{"compound": "Hg2Zn2SSe3", "space_group": "R3m", "method": "hybrid DFT (HSE06)", "calculated energy gap [eV]": 0.60}
{"compound": "tetragonal BePbSb₂", "space_group": "I4̄2d", "system": "(100) in-plane biaxial strain of -1%", "method": "PET-OMAD-S (machine-learned potential)", "remark": "without LO-TO splitting", "highest-frequency Γ mode without LO–TO splitting [cm-1]": 499}
{"compound": "cubic Ba₂TiPtO₆", "space_group": "Fm3̄m", "method": "DFT (r2SCAN)", "calculated energy gap [eV]": 1.19}
{"compound": "monoclinic Ge₅C", "space_group": "P2₁", "system": "+1.5% uniaxial strain parallel to [010]", "method": "MS2", "density of states within about 0.4 eV of the Fermi energy [states/eV per atom]": 0.251}
{"compound": "B8 barium monoxide", "method": "PET-OMat-S+D3(BJ) (machine-learned potential)", "Tr(κL)/3 at 300 K [W/m·K]": 4.750, "300 K lattice thermal conductivity (LTC) transverse to the c axis [W/m·K]": 4.321, "lattice thermal conductivity in the c direction at 300 K [W/m·K]": 5.608, "κl,avg (300 K, no isotope scattering) [W/m·K]": 4.763, "experimental value": "BaO (Fm-3m): thermal conductivity = 2.3 W/(m K) (300 K), thermal conductivity = 3 W/(m K) (ceramic, 298 K)"}
{"compound": "monoclinic ordered Ga₀.₂₅Sc₀.₂₅Al₀.₅N", "space_group": "Cm", "method": "hybrid DFT (HSE06)", "highest Gamma-point phonon wavenumber of the calculated cell [cm-1]": 745.2, "enthalpy of mixing ΔH_mix from the C2/m end members GaAl₃N₄ and GaSc₃N₄ [meV/atom]": 50.66}
{"compound": "monoclinic In₂O₃ (indium sesquioxide)", "space_group": "C2/m", "method": "r²SCANh", "calculated smallest direct gap [eV]": 2.429, "experimental value": "In2O3 (cubic, Ia-3): band gap = 2.8 eV (direct)"}
{"compound": "monoclinic ordered CuGe₂Sb₂.₅As₀.₅", "space_group": "Cm", "method": "DFT-PBEsol", "E_form [eV per atom]": 0.09}
{"compound": "ScGa3Al4N8", "space_group": "P3m1", "method": "PET-MAD-S 1.6 (machine-learned potential)", "lowest ω_opt(Γ) (< 0 if imaginary) [cm-1]": 56.61, "Tr(κL)/3 at 300 K [W/m·K]": 89.60, "300 K lattice thermal conductivity (LTC) transverse to the c axis [W/m·K]": 113.9, "lattice thermal conductivity in the c direction at 300 K [W/m·K]": 40.96, "κl,avg (300 K, no isotope scattering) [W/m·K]": 93.79}
{"compound": "rhombohedral Mg₂RhAl₃", "space_group": "R3̄m", "method": "DFT-PBEsol", "E_form [eV per atom]": -0.41}
{"compound": "monoclinic SrCaMgSe₃", "space_group": "C2/c", "method": "DFT (r2SCAN)", "directional harmonic mean hole mass ⟨1/mh*⟩⁻¹ [m_0]": 0.451, "highest Gamma-point phonon wavenumber of the calculated cell [cm-1]": 248.8}
{"compound": "Ge6MoWCo4", "space_group": "I4/mmm", "method": "DFT (r2SCAN)", "calculated energy gap [eV]": 0.00}
{"compound": "tetragonal Ti₂Co", "space_group": "I4/mcm", "method": "DFT-PBEsol", "volume [Å³ per atom]": 14.3, "experimental value": "Ti2Co (Fd-3m): volume = 12.70 Å³/atom (diffraction)"}
{"compound": "rhombohedral HfZn₃Ga₃", "space_group": "R3̄m", "system": "in the unit cell of VZn₃Ga₃", "method": "DFT (r2SCAN)", "average nearest-neighbour interatomic distance [Å]": 2.642, "Hf-site bond length averaged over the 12 nearest neighbours [Å]": 2.680}
{"compound": "β-gallium(II) sulfide", "space_group": "P6₃/mmc", "system": "uniaxially strained by +2.25% along [0001], zero transverse strain", "method": "HSE06+D3(BJ)", "calculated smallest direct gap [eV]": 2.897, "experimental value": "unstrained GaS (P63/mmc): smallest direct gap = 2.83 eV (single crystal, 298 K, peak position, possibly excitonic, reflection peak)"}
{"compound": "SrGaN", "space_group": "P4/nmm", "method": "HSE12s", "density of states within about 0.2 eV of the Fermi energy [states/eV per atom]": 0.151}